CrCuO4 (P6422, #181) was studied in DFT (r2SCAN), where its volume equals 13.4 Å³/atom.
GdHfI5Te (P2/m, #10) was studied in DFT (r2SCAN), where its energy of formation equals -1.25 eV/atom.
PbFCl-type ClOPr was studied in DFT (r2SCAN), where its density equals 5.59 g/cm³ and its energy above competing phases equals -201 meV/atom.
Within hybrid DFT (HSE06), CaPb3Sr5 (Imm2, #44) is found to have a calculated least direct gap of 0.81 eV.
MoNi (Pmma, #51) was studied in DFT (r2SCAN), where its density equals 9.97 g/cm³, its energy above competing phases equals 51 meV/atom, its cohesive energy equals 5.13 eV/atom and its states at Fermi level equals 0.80 per eV per atom.
Within DFT (r2SCAN), Ni5Be3 (P4/mmm) is found to have a density of 7.30 g/cm³, an energy above competing phases of 21 meV/atom, a cohesive energy of 4.66 eV/atom and a states at Fermi level of 0.76 per eV per atom.
Within DFT (r2SCAN), NiZnZr4 (I422, #97) is found to have a shear modulus of 15 GPa and a Young's modulus of 43 GPa.
Within DFT (PBE), F11MnNaZr2 (C2/m, #12) is found to have a volume of 15.2 Å³/atom. Experimentally, it has a volume of 14.37 Å³/atom (293 K, diffraction).
K4PdSn4 (I222) was studied in DFT (r2SCAN), where its density equals 3.77 g/cm³ and its cohesive energy equals 2.66 eV/atom.
Sb (Cccm, #66) was studied in r2SCAN+rVV10, where its density equals 6.37 g/cm³, its cohesive energy equals 2.75 eV/atom and its states at Fermi level equals 0.111 per eV per atom. Measurements on Sb (R-3m) find a cohesive energy of 2.7 eV per atom (sublimation energy). Measurements on Sb (hexagonal, R-3m) find a density of 6.684 g/cm³ (298 K).
Cl2O8V9 (R-3m, #166) was studied in r2SCAN+rVV10, where its volume equals 11.1 Å³/atom.
Within r2SCAN+D4, Bi3GaPoTe4 (P3m1) is found to have an energy of formation of -0.23 eV/atom.
Cu2Zn2Al4Te9 (C2) was studied in hybrid DFT (HSE06), where its calculated band gap equals 2.14 eV.
Within DFT (r2SCAN), Ir4Sn4Sr3 (I-43m, #217) is found to have a volume of 24.3 Å³/atom.
Within r2SCAN+rVV10, Ac2Br2O4Th (I4/mmm, #139) is found to have an energy of formation of -3.61 eV/atom.
Within DD-r2SCANH with spin-orbit coupling, ClPSr2 (R-3m, #166) is found to have a calculated band gap of 2.84 eV.
Within r2SCAN+rVV10, F6Li2Ru (P42/mnm, #136) is found to have a largest atomic moment of 1.16 μB, a magnetisation of 0.00 T and a lead of parallel spins over the best other order of -1 meV per magnetic atom.
Ba2GdNaTe4 (I-42d, #122) was studied in r2SCAN+rVV10 (remark: the magnetic order is undecided), where its net moment equals 0.88 μB/atom.
Within r2SCAN+rVV10, CsCdBr3 (P63/mmc) is found to have an energy of formation of -1.50 eV/atom. As measured, CsCdBr3 (P63/mmc) has a formation enthalpy of -743 kJ/mol, or -1.54 eV/atom (powder, 298.1 K, solution calorimetry).
Within DFT (r2SCAN), KMoNbO6 (Pm, #6) is found to have an energy of formation of -2.42 eV/atom.
CaO6Pt3 (Cmmm, #65) was studied in DFT (r2SCAN), where its calculated band gap equals 0.31 eV.
Within r2SCAN+rVV10, InAsF6 (R-3) is found to have a calculated band gap of 3.79 eV.
Cr3Cs2SbTe2 (Amm2, #38) was studied in DFT (r2SCAN), where its largest atomic moment equals 3.59 μB, its magnetisation equals 0.00 T and its lead of parallel spins over the best other order equals -230 meV per magnetic atom.
Within DFT (PBE), Mn3NaO6 (C2/m, #12) is found to have a volume of 12.8 Å³/atom.
Br2Cl2W (P2/c, #13) was studied in DFT (r2SCAN), where its energy of formation equals -0.77 eV/atom.
Within DFT (r2SCAN), MnNa2O6W (Fm-3m, #225) is found to have a magnetisation of 0.00 T.
KY(SO4)2 (C2) was studied in DFT (r2SCAN), where its volume equals 14.1 Å³/atom.
LaN3Pa (C2/m, #12) was studied in hybrid DFT (HSE06), where its calculated band gap equals 0.72 eV.
Within r2SCAN+U, CdCr2O6Ti (R3, #146) is found to have a largest atomic moment of 2.44 μB, a magnetisation of 0.00 T and a lead of parallel spins over the best other order of -8 meV per magnetic atom.
GeScSm (I4/mmm, #139) was studied in DFT (PBE) (remark: 4f moments left out), where its largest atomic moment equals 0.18 μB, its magnetisation equals 0.12 T, its size of the spin polarisation at Fermi level equals 21 % and its lead of parallel spins over the best other order equals 7 meV per magnetic atom. In experiments on it, the saturation moment per atom is 0.06667 μB (approximate).
Within spin-polarised G₀W₀@r2SCAN (with PBEsol+U's spin-orbit coupling added), KNaNi2O4 (C2/m, #12) (start: r²SCAN) is found to have a band gap by G0W0 from r2SCAN with spin-orbit coupling of 1.16 eV, a splitting of the conduction edge between the spins by G0W0 from r2SCAN with spin-orbit coupling of 0.00 eV and a margin from the conduction edge up to the lowest empty d level by G0W0 from r2SCAN with spin-orbit coupling of 0.00 eV.
Mn2O6Sn (P42/mnm, #136) was studied in r2SCAN+U, where its density equals 5.88 g/cm³ and its energy above competing phases equals 45 meV/atom.